Computed values

Task: estimate the HSE result for Fe(CH6N3)2(SO4)2F (C2/c).
Answer: theoretical band gap 3.27 eV

In experiments on MgF2 (P42/mnm), the volume is 10.73 Å³/atom (diffraction).
Task: estimate the r²SCAN+U result for sellaite (magnesium fluoride).
Answer: volume 10.8 Å3/atom

Task: estimate the r²SCAN result for GaBa2K2Ge2 (P-3m1, No. 164).
Answer: theoretical density 3.20 g/cm³, energy relative to competing phases 86 meV atom⁻¹, crystal binding energy relative to isolated atoms 2.74 eV per atom and density of states at the Fermi level 0.52 per eV per atom

Task: estimate the r²SCAN result for Fe6C (P-3m1, No. 164).
Answer: volume 11.1 Å3/atom

Task: estimate the HSE result for GaInMgO4 (R3m, No. 160).
Answer: theoretical band gap 3.75 eV

Task: estimate the r²SCAN result for MnTi2Sb3 (P6_3/mmc, No. 194).
Answer: theoretical band gap 0.00 eV

Q: What does a learned potential, harmonic, on a structure that the potential relaxed and DFT didn't give for GaGeF7 (Imma, No. 74)?
A: The minimum optical mode frequency at Γ from a machine-learning force field (MLFF, imaginary modes negative) is 67 cm⁻¹, the maximum phonon frequency at Γ from a machine-learned interatomic potential (no NAC) is 799 cm⁻¹, the lowest cell-doubling zone-boundary phonon frequency (MLIP, imaginary modes shown as negative) is 29 cm⁻¹, the MLIP minimum phonon frequency ω_min (negative if imaginary, otherwise 0) is 0 cm⁻¹, the maximum phonon frequency (machine-learning potential) is 828 cm⁻¹ and the first moment of the normalised phonon DOS from a machine-learned potential is 340 cm⁻¹.

Task: estimate the r²SCAN result for Ru2SrO4 (I4_1/amd, No. 141) (remark: the magnetic order is undecided).
Answer: maximum on-site magnetic moment 0.68 Bohr magnetons, spontaneous magnetization 0.27 T and absolute spin polarisation at the Fermi level 99 %

Q: What does r²SCAN+rVV10 give for KCrSb (P4/nmm)?
A: The ΔHf is -0.31 eV per atom.

Task: estimate the optB86b-vdW result for AlScZnMgS5 (P3m1, No. 156).
Answer: volume 20.3 Å3/atom

Q: What does HSE give for Os2Cs4O3Br9 (I4/mmm, No. 139)?
A: The theoretical band gap is 1.58 eV.

Task: estimate the r²SCAN0 result for calcium tetraborate (Pmn2_1, No. 31).
Answer: magnetization M 0.00 μB per atom